{"formula": "SiTe2", "sg": "I4/mcm, #140", "xc": "WC", "remark": "doubtful", "mean density of states in a window of roughly ±0.2 eV centred on EF [states/eV per atom]": 0.428}
{"formula": "Pb2ZnSnTe4", "sg": "P4/mmm, #123", "case": "at 1.5 GPa", "xc": "LDA", "mean density of states in a window of roughly ±0.2 eV centred on EF [states/eV per atom]": 0.227}
{"formula": "MoP2", "sg": "Cmc2_1, #36", "case": "at 12 GPa", "xc": "BEEF-vdW", "mean density of states in a window of roughly ±0.2 eV centred on EF [states/eV per atom]": 0.162}
{"formula": "USbTe", "sg": "P4/nmm, #129", "xc": "PBEsol+SOC", "mean density of states in a window of roughly ±0.2 eV centred on EF [states/eV per atom]": 1.770, "largest on-site spin moment [μB]": 1.968, "largest magnitude of the atomic orbital moment μL [μB]": 2.945, "lab value": "ordered moment = 1.93 μB (tetragonal P4/nmm, single crystal, for U, magnetization)"}
{"formula": "MnFeCo3PtNi2", "sg": "P2/m", "case": "+2.4% biaxial strain in the (001) plane", "xc": "HSE06", "mean density of states in a window of roughly ±0.2 eV centred on EF [states/eV per atom]": 0.299, "electron spin polarization in an energy window around EF [%]": -37.62, "largest on-site spin moment [μB]": 3.914}
{"formula": "Zr3O", "sg": "P6_322, #182", "case": "biaxial ε∥ = -0.5%, (0001) plane", "xc": "TASK", "mean density of states in a window of roughly ±0.2 eV centred on EF [states/eV per atom]": 0.541}
{"formula": "SrLi2Pt", "sg": "Cmcm, #63", "xc": "v2-sregTM", "mean density of states in a window of roughly ±0.2 eV centred on EF [states/eV per atom]": 0.312}
{"formula": "Co4NiAg3", "sg": "R-3m, #166", "xc": "TM", "mean density of states in a window of roughly ±0.2 eV centred on EF [states/eV per atom]": 0.866, "electron spin polarization in an energy window around EF [%]": -64.59, "largest on-site spin moment [μB]": 1.817}